We ran r2SCAN on tetragonal perovskite NbKO<sub>3</sub> (uniaxial [110] strain of -2.25%) (remark: doubtful) and found that its average electron effective mass is 0.44 mₑ. We ran PBEsol on TaCoAl2 in P4/mmm and found that its heat of formation is -0.3 eV/atom. When wurtzite MgO in P63mc (+0.8% uniaxial strain along [0001]) is calculated with r2SCAN, the computed band gap is 4.2 eV. In experiments on unstrained MgO (Fm-3m), the band gap is 7.77 eV. When the barium strontium hafnium oxide BaSrHf₂O₆ in #225 is calculated with MACE-MPA-0 (machine-learned potential) (remark: without LO-TO splitting), the highest Γ-point phonon frequency is 794 cm-1. We ran r2SCAN+rVV10 on face-centered cubic Co and found that its volume per atom is 11 Å^3/atom. In the lab, Co (Fm-3m) shows a volume of 11.17 Å³/atom (diffraction). When tetragonal GeCO<sub>4</sub> in #125 is calculated with LDA, the heat of formation is -1.0 eV/atom. When tetragonal TiCoGa<sub>5</sub> intermetallic in #123 (uniaxial [001] strain of -1%) is calculated with PBE, the average transverse strain is 0.321 %. We ran SevenNet-0 (machine-learned potential) on orthorhombic Cu<sub>2</sub>AuAg intermetallic in #25 and found that its volume per atom is 15 Å^3/atom. We ran r2SCAN on cubic Ta<sub>2</sub>MoHg intermetallic in #225 (under 12 GPa pressure) (remark: without LO-TO splitting) and found that its highest Γ-point phonon frequency is 215 cm-1. We ran Stillinger-Weber (force field) on monoclinic Zn<sub>7</sub>HgSeTe<sub>7</sub> in #6 (uniaxial [001] strain of +1%) and found that its strain-induced change in total energy is 0.605 meV atom⁻¹ and its longitudinal stress in uniaxial tension (+) or compression (−) is 0.705 GPa. When trigonal Sn<sub>4</sub>ZrS<sub>8</sub>Se<sub>2</sub> in #156 is calculated with HSE06@PBE, the computed minimum vertical band gap is 1.894 eV. We ran SevenNet-0 (machine-learned potential) on Ge2ZrNbO6 in P4/mmm and found that its heat of formation is -1.9 eV/atom. When tetragonal magnesium copper bismuth bromide MgCuBiBr in #123 is calculated with LDA, the volume per atom is 23 Å^3/atom. We ran rigid-ion Morse (force field) on cubic SnO<sub>2</sub> in #205 (under biaxial strain of +2% in the (111) plane) and found that its volume per atom is 11 Å^3/atom. When unstrained SnO2 (P42/mnm) is measured, the volume is 11.92 Å³/atom (diffraction). When cubic NbSrO<sub>3</sub> (uniaxial [001] strain of -1%) is calculated with PBE, the electronic density of states near the Fermi level (within about 0.2 eV) is 0.232 states/eV per atom. We ran GFN1-xTB (tight binding) on Ti in P6/mmm and found that its incompressibility is 146 GPa. Experimentally, it has a bulk modulus of 111 GPa (polycrystal, resonant ultrasound). We ran MS2 on orthorhombic gallium aluminum antimonide GaAlSb<sub>2</sub> in #26 (remark: doubtful) and found that its average electron effective mass is 0.16 mₑ. When Co2OS in P-4m2 (spins ferromagnetic) is calculated with PBE, the volume per atom is 12 Å^3/atom. When a sheet of PtSSe (strained +4.8% along both in-plane axes) is calculated with HSE06@PBE (remark: doubtful), the IP is 6.4 eV. When a sheet of tin telluride SnTe<sub>2</sub> is calculated with PBE, the electron work function is 5.1 eV. When trigonal Ge<sub>2</sub>Al<sub>2</sub>Te<sub>5</sub> in #164 is calculated with LDA (remark: doubtful), the electronic density of states near the Fermi level (within about 0.2 eV) is 0.134 states/eV per atom. When Mo2VReS8 in P-6m2 (+2% biaxial strain in the (0001) plane) is calculated with PBE+D3(BJ), the ε<sub>zz</sub> (z normal to the (0001) plane) is -0.725 %. When monoclinic InSe (under 1 GPa pressure) is calculated with PBE+D3(BJ), the maximum distance from Se to its first-shell neighbors is 2.732 Å and the relative volume change is -3.516 %. We ran PBE on cubic ZrO2 in Fm-3m (remark: doubtful: it includes the strain energy of another functional's geometry) and found that its ΔE (vs. P21/c phase) is 72.10 meV atom⁻¹. We ran r2SCAN on orthorhombic scandium molybdenum aluminum carbide Sc<sub>2</sub>Mo<sub>4</sub>Al<sub>3</sub>C<sub>3</sub> in #63 and found that its electronic density of states near the Fermi level (within about 0.4 eV) is 0.550 states/eV per atom. When CoAuNi2Si4 in Pm is calculated with GFN1-xTB (tight binding) (remark: doubtful: it relaxed to a cell whose proportions differ from the given one's by over 8%), the lowest zone-center optical phonon frequency (negative if imaginary) is 64.59 cm-1. We ran LDA on monoclinic Sn<sub>2</sub>SSe<sub>3</sub> in #6 (uniaxial [001] strain of +0.8%) (remark: doubtful: the k-points may have missed a band edge, or a crossing of bands) and found that its computed band gap is 0.4 eV. We ran GW (G0W0 from PBE) on the indium phosphide InP (under biaxial strain of +3% in the (001) plane, other dimensions fixed) and found that its computed band gap is 0.7 eV. When unstrained InP (F-43m) is measured, the band gap is 1.41 eV. When tetragonal bismuth tantalum oxide BiTaO<sub>4</sub> in #115 is calculated with PBE, the cell length a is 3.611 Å, the c lattice constant is 5.874 Å, the D<sub>calc</sub> is 9.839 g/cm3 and the average nearest-neighbor distance is 2.140 Å. Experimentally, BiTaO4 (phase not stated) has a density of 9.149 g/cm³ (from XRD lattice parameters). We ran PBEsol on orthorhombic ruthenium tungsten oxide RuWO<sub>5</sub> in #38 and found that its volume per atom is 13 Å^3/atom. When Nb2CN in Imm2 (+1.5% biaxial strain in the (001) plane) is calculated with LDA, the electronic density of states near the Fermi level (within about 0.2 eV) is 0.540 states/eV per atom and the average v<sub>F</sub> is 3.292 10⁵ m/s. When rhombohedral PbAs<sub>2</sub>S<sub>2</sub>Te<sub>2</sub> in #166 is calculated with HSE06, the computed band gap is 0.8 eV.